According to r2SCAN+rVV10, Bi2CdSe4 (C2/m) has a ρ_calc of 7.31 g/cm³, a signed distance to the hull of all other phases (positive above) of 5 meV per atom and an energy of cohesion of 2.98 eV/atom. At the r2SCAN+rVV10 level, CsBaNb2Se6 (P-6m2) shows a ρ_calc of 5.60 g/cm³, a signed distance to the hull of all other phases (positive above) of 31 meV per atom, an energy of cohesion of 4.63 eV/atom and a N(E_F) of 0.15 per eV per atom. According to r²SCAN, PdCuPb (Cmcm) has a shear modulus of 27 GPa and a tensile modulus of 75 GPa. According to r²SCAN, CaGe2Cl4 (P-3m1) has a formation enthalpy of -1.53 eV/atom. According to HSE, CaAl2O(BO3)2 (R32) has a formation enthalpy of -2.96 eV/atom. At the DD-RSH-CAM with spin-orbit coupling level, InBr (Cmcm) shows a calculated DD-RSH-CAM direct–fundamental gap difference E_g,dir − E_g of 0.51 eV. According to r²SCAN, TiFeSi (Ima2) (no spin) has a ρ_calc of 5.76 g/cm³, an energy of cohesion of 5.25 eV/atom and a N(E_F) of 0.373 per eV per atom. As measured, TiFeSi (ordered Fe2P-type superstructure, orthorhombic, Ima2) has a density of 5.51 g/cm³ (X-ray density). According to r²SCAN, the (109) Ta2Nb4OsAu2 surface (I4/mmm) has an E_surf of 1.90 J/m². At the r²SCAN level, CaZn2F6 (P42/mnm) shows a ρ_calc of 4.09 g/cm³ and an energy of cohesion of 4.25 eV/atom. At the GGA-PBE level, Ta2WGeC (Cmcm) shows an atomic volume of 14.6 Å³/atom. At the r²SCAN level, ZnSeO3 (Pnma) shows a ρ_calc of 5.57 g/cm³, a signed distance to the hull of all other phases (positive above) of 44 meV per atom and an energy of cohesion of 3.65 eV/atom. In experiments on ZnSeO3 (α), the density is 3.94 g/cm³. At the DD-r2SCANH with spin-orbit coupling level, YOBr (P4/nmm) shows a calculated electronic band gap of 6.70 eV. At the r²SCAN level, YPtSi2 (Immm) shows a formation enthalpy of -1.05 eV/atom. According to r²SCAN, MnO2 (Fd-3m) has an atomic volume of 10.7 Å³/atom. When MnO2 (P42/mnm) is measured, the volume is 9.26 Å³/atom (diffraction). According to HSE, SrMgZnN2 (P3m1) has a calculated lowest direct bandgap of 2.11 eV. At the r²SCAN level, Be3OF4 (Ima2) shows an atomic volume of 9.3 Å³/atom. At the r2SCAN+rVV10 level, RbRhPb3 (P6_3/mmc) shows a ρ_calc of 9.28 g/cm³, a signed distance to the hull of all other phases (positive above) of 60 meV per atom, an energy of cohesion of 3.35 eV/atom and a N(E_F) of 0.18 per eV per atom. At the r²SCAN level, Fe2Co3IrSi2 (P-4m2) shows a ρ_calc of 9.52 g/cm³, a signed distance to the hull of all other phases (positive above) of 52 meV per atom, an energy of cohesion of 5.39 eV/atom and a N(E_F) of 0.38 per eV per atom. At the r²SCAN level, Li2TcO3 (C2/m) shows a ρ_calc of 5.12 g/cm³, a signed distance to the hull of all other phases (positive above) of -74 meV per atom and an energy of cohesion of 5.00 eV/atom. At the r²SCAN level, Sc5NiSn3 (P63/mcm) shows a ρ_calc of 5.48 g/cm³, a signed distance to the hull of all other phases (positive above) of 25 meV per atom, an energy of cohesion of 4.53 eV/atom and a N(E_F) of 0.66 per eV per atom. At the GGA-PBE level, HfTaSi (P4/nmm) shows a magnetic moment of 0.00 μB per atom. At the r2SCAN+D4 level, PBrCl3 (Cm) shows a ρ_calc of 2.34 g/cm³ and a signed distance to the hull of all other phases (positive above) of 39 meV per atom. According to r²SCAN, Rb2Ni3S4 (Fmmm) has a formation enthalpy of -0.88 eV/atom. At the GGA-PBE level, ZnIn2S4 (Cmc2_1) shows a formation enthalpy of -0.53 eV/atom. At the r²SCAN level, Mn2CoAl (F-43m) shows an atomic volume of 12.4 Å³/atom. At the GGA-PBE level, vacancy-ordered double perovskite Cs2WCl6 (Fm-3m) shows an atomic volume of 33.1 Å³/atom. Measurements on it find a volume of 29.87 Å³/atom (293 K, diffraction). At the r2SCAN+rVV10 level, CoC4N3 (C2/m) shows a calculated lowest direct bandgap of 1.84 eV. According to r2SCAN with spin-orbit coupling, chalcopyrite CuAlTe2 has a spin-orbit split-off energy Δ_SO (r2SCAN) of 0.487 eV, a VBM spin splitting (r2SCAN) of 2 meV, a r2SCAN Rashba coefficient α_R at the valence band maximum of 0.14 eV Å, a uniaxial share of the spin texture around the valence band maximum, calculated with r2SCAN of 50 % and an overall weight of one spin axis in the VB-edge spin texture with the r2SCAN meta-GGA of 50 %. At the HSE level, CsCuO2 (Cmcm) shows a K_HSE06 of 33 GPa, a shear modulus (HSE06) of 13 GPa and a Young's modulus calculated with HSE06 of 35 GPa. According to r2SCAN+rVV10, 2H-TaSe2 (P6_3/mmc) (remark: the magnetic order is undecided) has a max. atomic moment of 0.40 μ_B and an energy gain of the FM state over the most stable alternative spin configuration of 1 meV per magnetic atom. At the optB86b-vdW level, TeBr (C2/m) shows a magnetic moment of 0.00 μB per atom. According to r²SCAN, K2InGaTe4 (I-4) has a ρ_calc of 4.16 g/cm³, a signed distance to the hull of all other phases (positive above) of 45 meV per atom and an energy of cohesion of 2.83 eV/atom.